Computed values

r²SCAN run on SnGdLi(11-20) surface in No. 186 finished: specific surface energy = 1.05 J/m2
HSE run on BaMn2As2 (barium manganese arsenide) in No. 139 finished: calculated min. direct gap = 1.30 eV, calculated energy gap including spin-orbit interaction = 0.97 eV [measured: band gap 0.86 eV (single crystal, infrared transmission)]
r²SCAN run on Ta8CuAu3 in Pmmm finished: net magnetic moment μ = 0.00 μB per atom
r²SCAN run on Sm2IrB3 in P6/mmm, (30-31) surface finished: specific surface energy = 1.23 J/m2
r²SCAN run on Be3Au2Ir2(001) surface in No. 139 finished: ΔE_ads of undissociated H2O at the r²SCAN level = -0.31 eV
r²SCAN run on Zr3P2S2 in No. 65 finished: E_f = -1.62 eV per atom
r²SCAN run on NaTa6Ga2C5 in P3m1 finished: E_f = -0.53 eV per atom
r²SCAN run on CsTa3Si6N12 in P-62m finished: calculated energy band gap = 0.00 eV
r²SCAN+rVV10 run on ordered In0.25Ga0.75N in No. 8 finished: net magnetic moment μ = 0.00 μB per atom
r²SCAN run on La2Cu6Ti7TaO24 in R-3 finished: G-modulus = 109 GPa, Young modulus = 280 GPa
r²SCAN run on CaUO4 (calcium monouranate) in No. 227 finished: atomic volume = 12.7 Å³ per atom
r²SCAN run on WBaS4 in No. 62 finished: clamped-ion permittivity ε∞ computed with the r2SCAN functional = 5.25
r²SCAN+rVV10 run on Be4ZnSe4S(301) surface in No. 4 finished: specific surface energy = 0.63 J/m2
r²SCAN+rVV10 run on Ra2N in No. 166 finished: calculated energy band gap = 0.00 eV
r²SCAN+rVV10 run on Ag2HgSnTe3S in Cm finished: theoretical density = 6.42 g cm⁻³, decomposition energy (negative if stable) = 44 meV per atom, cohesive energy (E_coh) = 2.79 eV per atom
r²SCAN run on Cr3SiTe3 in No. 176 finished: net magnetic moment μ = 0.00 μB per atom